Calculated properties

[r²SCAN] tetragonal Mo1 O6 W1 in P4/nmm, N_O (next to 1 Mo), 1/24 substitution (remark: doubtful: the moment doesn't fit the electron count, so bands are partly filled on this k-mesh): theoretical widest gap near the Fermi level = 0.457 eV, theoretical gap between filled and empty levels = 0.000 eV
[HSE06@PBE] tetragonal hafnia, Hf_i[0], 24-atom supercell: theoretical widest gap near the Fermi level = 3.310 eV, theoretical gap between filled and empty levels = 1.542 eV; vs observed: undoped HfO2 (amorphous): band gap = 5.7 eV (electron energy loss spectroscopy)
[HSE06@PBE] rhombohedral phosphorus triiodide in R-3, F_i[0], 32-atom supercell: theoretical widest gap near the Fermi level = 1.582 eV, theoretical gap between filled and empty levels = 0.907 eV, net spin moment of the cell = 1 μB, largest spin moment on one atom = 0.122 μB
[r²SCAN] rhombohedral Ge1 Si1 in R3m, Ge_Si[0] (next to 1 Ge and 3 Si), biaxially strained by +2.4% in the (0001) plane ({111} in cubic notation), cell of 32 atoms: theoretical widest gap near the Fermi level = 0.277 eV, theoretical gap between filled and empty levels = 0.277 eV; vs observed: Si0.5Ge0.5 (alloy, amorphous): optical gap = 1.43 eV (film, hydrogenated a-Si,Ge:H, about 50 at.% Ge, magnetron sputtered, Tauc plot)
[DFT-LDA] monoclinic titanium orthosilicate in P2, Cl_O (site 2 of 6), 1/24 substitution: theoretical widest gap near the Fermi level = 3.308 eV, theoretical gap between filled and empty levels = 0.395 eV
[B3LYP] wurtzite BeO in P63mc, Li substituting for Be, under +2.4% of biaxial strain in the (0001) plane, 12.5% Li: theoretical widest gap near the Fermi level = 7.984 eV, theoretical gap between filled and empty levels = 0.000 eV, net spin moment of the cell = 1 μB, largest spin moment on one atom = 0.237 μB; vs observed: undoped BeO (P63mc): band gap = 10.59 eV (ground-state structure, not zinc-blende)
[r²SCAN] trigonal C2 Ge1 Si6 Sn3 in P3: theoretical widest gap near the Fermi level = 0.677 eV, theoretical gap between filled and empty levels = 0.677 eV
[revTPSS] tetragonal O4 Si1 Sn1 in P-42_1m: theoretical widest gap near the Fermi level = 2.179 eV, theoretical gap between filled and empty levels = 2.179 eV
[HSE06@PBE] trigonal Cd1 S1 Se1 Zn1 in P3m1: theoretical widest gap near the Fermi level = 2.305 eV, theoretical gap between filled and empty levels = 2.305 eV; vs observed: Cd0.5Zn0.5S0.5Se0.5 (wurtzite, P63mc): band gap = 2.43 eV (film, 300 K, optical transmission)
[PBEsol+D3] Zn3S2Se in R3, In substituting for Zn (site 2 of 4), 1 in 12: theoretical widest gap near the Fermi level = 1.380 eV, theoretical gap between filled and empty levels = 0.000 eV
[r²SCAN] orthorhombic Ga4 O10 Si1 Sn1 in Amm2, N_O (site 2 of 6), with 3.33% nitrogen (remark: doubtful): theoretical widest gap near the Fermi level = 1.445 eV
[HSE06@PBE] zincblende gallium nitride: theoretical widest gap near the Fermi level = 3.239 eV, theoretical gap between filled and empty levels = 3.239 eV; vs observed: band gap = 3.3 eV (cubic)
[HSE06@PBE] LiHS in Ama2: theoretical widest gap near the Fermi level = 4.494 eV, theoretical gap between filled and empty levels = 4.494 eV
[PBE+D3(BJ)] Mo4S7Se in P3m1, In substituting for Mo (site 3 of 4), 1 in 16: theoretical widest gap near the Fermi level = 0.416 eV, theoretical gap between filled and empty levels = 0.000 eV
[WC] rhombohedral Al1 Ga2 In1 O6 in R3, V_In[0], 40-atom supercell: theoretical widest gap near the Fermi level = 2.338 eV, theoretical gap between filled and empty levels = 0.000 eV
[HSE06@PBE] wurtzite indium phosphide in P6_3mc, O_i[0], 36-atom supercell: theoretical widest gap near the Fermi level = 1.336 eV, theoretical gap between filled and empty levels = 1.336 eV; vs observed: InP (P63mc): band gap = 1.42 eV (nanostructure, 300 K, photoluminescence)
[GGA-PBEsol] monoclinic O10 Sb1 Ta3 in Pm, V_O[0] (site 6 of 10), 28-atom supercell: theoretical widest gap near the Fermi level = 2.060 eV, theoretical gap between filled and empty levels = 2.060 eV
[HSEsol] triclinic Sb4 Sc2 Se6 Te3 in P1: theoretical widest gap near the Fermi level = 1.041 eV, theoretical gap between filled and empty levels = 1.041 eV
[PBEsol+D3(BJ)] rhombohedral IGZO in R3m: theoretical widest gap near the Fermi level = 1.157 eV, theoretical gap between filled and empty levels = 1.157 eV; vs observed: InGaZnO4 (R-3m): band gap = 3.27 eV (powder, optical gap)
[DFT-LDA] CdZn3Se4 in P-43m: theoretical widest gap near the Fermi level = 0.994 eV, theoretical gap between filled and empty levels = 0.994 eV; vs observed: CdZn3Se4 (alloy, F-43m): band gap = 2.46 eV (film, 15 K, photoluminescence)
[r²SCAN] zincblende aluminum nitride: theoretical widest gap near the Fermi level = 3.929 eV, theoretical gap between filled and empty levels = 3.929 eV; vs observed: band gap = 5.34 eV (zincblende)
[PBEsol+D3(BJ)] α-MgCl2 in R-3m, under +2% of biaxial strain in the (0001) plane: theoretical widest gap near the Fermi level = 5.101 eV, theoretical gap between filled and empty levels = 5.101 eV; vs observed: unstrained MgCl2 (R-3m): band gap = 7.5 eV (estimated from Cl K X-ray emission and absorption spectra)
[GGA-PBEsol] cubic Cs1 I6 Rb1 Sn1 in F-43m, Al_Sn, 1/4 substitution: theoretical widest gap near the Fermi level = 1.362 eV, theoretical gap between filled and empty levels = 0.000 eV
[GGA-PBE] monoclinic Ba2 Hf3 O9 Sr1 in P2/m, V_O[0] (site 3 of 4), 30-atom supercell: theoretical widest gap near the Fermi level = 2.533 eV, theoretical gap between filled and empty levels = 0.421 eV
[GGA-PBE] InAlPAs in P3m1, S substituting for As, 1 in 9: theoretical widest gap near the Fermi level = 0.598 eV, theoretical gap between filled and empty levels = 0.000 eV
[PBE0@PBE] orthorhombic Ga4 S1 Se3 in Imm2, Se_i[0], 32-atom supercell (remark: doubtful: the cells may differ in a second way, such as a distortion that only some of them made, so their differences needn't come from the stated change): theoretical widest gap near the Fermi level = 2.215 eV, theoretical gap between filled and empty levels = 2.215 eV
[HSEsol] trigonal Cd8 S1 Se4 Te3 in P3m1: theoretical widest gap near the Fermi level = 0.684 eV, theoretical gap between filled and empty levels = 0.684 eV
[HSE] orthorhombic Pd1 Pt3 S4 in Fmmm, Pd_Pt[0] (site 2 of 2), 24-atom supercell: theoretical widest gap near the Fermi level = 1.315 eV, theoretical gap between filled and empty levels = 1.315 eV
[r²SCAN] orthorhombic Al1 As1 In1 Sb1 in Pmm2, As_In[0], 32-atom supercell: theoretical widest gap near the Fermi level = 0.425 eV, theoretical gap between filled and empty levels = 0.425 eV
[GGA-PBE] KMgAs in P4/nmm: theoretical widest gap near the Fermi level = 1.124 eV, theoretical gap between filled and empty levels = 1.124 eV
[HSE06@PBE] sinoite (disilicon dinitride oxide), V_N[0], 30-atom supercell: theoretical widest gap near the Fermi level = 2.179 eV, theoretical gap between filled and empty levels = 1.671 eV, net spin moment of the cell = 1 μB, largest spin moment on one atom = 0.177 μB
[RPBE] tungsten ditelluride, Sb_W in a sheet, 1/12 substitution: theoretical widest gap near the Fermi level = 0.216 eV, theoretical gap between filled and empty levels = 0.000 eV